- cobalt aluminide in Imma: PBE calculated bandgap 0.0 eV; vs measured: CoAl (Pm-3m): band gap = 0 eV (metallic, no gap)
- hcp Al in P63/mmc: r²SCAN average volume per atom 16 Å³ per atom; vs measured: Al (Fm-3m): volume = 16.60 Å³/atom (diffraction)